Computed values

compound & symmetry & system & functional & remark & V/N [A^3/atom] & observed \\
\hline
Zn$_4$S$_3$Se & P3m1 & external pressure of 3 GPa & CHGNet 0.3.0 (machine-learned potential) & - & 20 & - \\
calcium carbonate & Pnma & -1% (010) biaxial strain & PBE & - & 13 & unstrained CaCO3 (Pnma): volume 11.36 Å³/atom (diffraction) \\
olivine lithium nickel phosphate & - & - & PBEsol & not the ground state & 10 & volume 9.81 Å³/atom (diffraction) \\
TiNb$_3$Al$_2$C$_2$ & P3m1 & -1.2% (0001) biaxial strain & PET-MAD-S 1.6 (machine-learned potential) & - & 14 & - \\
Pb$_2$TiMnO$_6$ & P4/mmm & - & LDA & - & 11 & - \\
Ag$_3$AuCu$_2$Sn$_2$ & Pm & +1.5% (010) biaxial strain & PET-MAD-S 1.6 (machine-learned potential) & - & 18 & - \\
K$_2$Ge$_2$Cl$_3$Br$_3$ & P$\bar{4}$m2 & - & PET-OMAD-S (machine-learned potential) & - & 30 & - \\
rutile TiO2 & P42/mnm & - & vdW-DF2 & - & 11 & volume 10.39 Å³/atom (300 K, diffraction) \\
Sr$_3$ZrHf$_2$O$_9$ & P4/mmm & -0.75% (110) biaxial strain & PBEsol & - & 14 & - \\
SnGeSi$_4$O$_{12}$ & C2 & external pressure of 8 GPa & PBE & - & 12 & - \\
MgAgP & Pnma & - & CHGNet 0.3.0+D3(BJ) (machine-learned potential) & - & 17 & - \\
AlCl3 & C2/m & -1.5% biaxial strain in the (001) plane & PET-MAD-S 1.6+D3(BJ) (machine-learned potential) & - & 22 & unstrained AlCl3 (C2/m): volume 22.09 Å³/atom (diffraction) \\
In$_2$AlSb$_3$ & C222$_1$ & - & PET-OMat-S (machine-learned potential) & - & 34 & - \\
FeO & Fm-3m & +2.4% biaxial strain in the (111) plane & WC & - & 10 & unstrained FeO (Fm-3m): volume 10.12 Å³/atom (298 K, diffraction) \\
Sb$_4$S$_3$Te$_3$ & R3m & - & PBE+D3(BJ) & - & 27 & - \\
SnMoS$_2$Se$_2$ & P3m1 & - & PBE+D3(BJ) & - & 21 & - \\
HfTiC & R3m & - & MACE-MPA-0 (machine-learned potential) & - & 15 & - \\
L12 Ag$_3$In & - & - & PET-OMAD-S (machine-learned potential) & - & 18 & volume 17.79 Å³/atom (diffraction) \\
CaMg2PBi & P3m1 & +1.2% biaxial strain in the (11-20) plane & PBEsol & - & 26 & - \\
Co$_6$ZrSiGe$_5$ & P$\bar{6}$m2 & uniaxial strain ∥ [1$\bar{1}$00]: +1.5% & PET-OMat-S (machine-learned potential) & - & 13 & - \\
HfTi$_3$NbN$_5$ & I4mm & - & LAK & - & 11 & - \\
MgAg & Pm$\bar{3}$m & - & PET-OMAD-S (machine-learned potential) & - & 18 & volume 18.16 Å³/atom (diffraction) \\
C14 HfFe$_2$ & P6$_3$/mmc & external pressure of 15 GPa & CHGNet 0.3.0 (machine-learned potential) & - & 13 & - \\
WMoS2Se2 & P-6m2 & -0.5% uniaxial strain along [1-100] & PBE+D3(BJ) & - & 18 & - \\
molybdenum mononitride & P6$_3$/mmc & +1% (0001) biaxial strain & MACE-MPA-0 (machine-learned potential) & - & 10 & unstrained MoN (P63mc): volume 10.01 Å³/atom (diffraction) \\
hcp Cu & P63/mmc & - & PBEsol & - & 11 & Cu (Fm-3m): volume 11.79 Å³/atom (293 K, diffraction) \\
TaAg$_3$ & Pm$\bar{3}$m & uniaxial strain ∥ [111]: -3% & EAM (force field) & - & 17 & - \\
lanthanum scandate & P3m1 & - & PET-OMAD-S (machine-learned potential) & doubtful: it relaxed to a cell whose proportions differ from the given one's by over 8% & 14 & LaScO3 (Pnma): volume 13.31 Å³/atom (diffraction) \\
SnPb$_2$S$_3$ & Immm & +3% (001) biaxial strain & PET-MAD-S 1.6 (machine-learned potential) & - & 27 & - \\
ScNbC$_2$ & R$\bar{3}$m & -1% (11$\bar{2}$0) biaxial strain & PET-OMat-S (machine-learned potential) & - & 12 & - \\
TaWO4 & P-421m & -3% uniaxial strain along [100] & PBEsol & - & 11 & - \\
cubic zirconium dioxide & - & external pressure of 6 GPa & rigid-ion Morse (force field) & - & 11 & ZrO2 (Fm-3m) at ambient pressure: volume 11.34 Å³/atom (diffraction) \\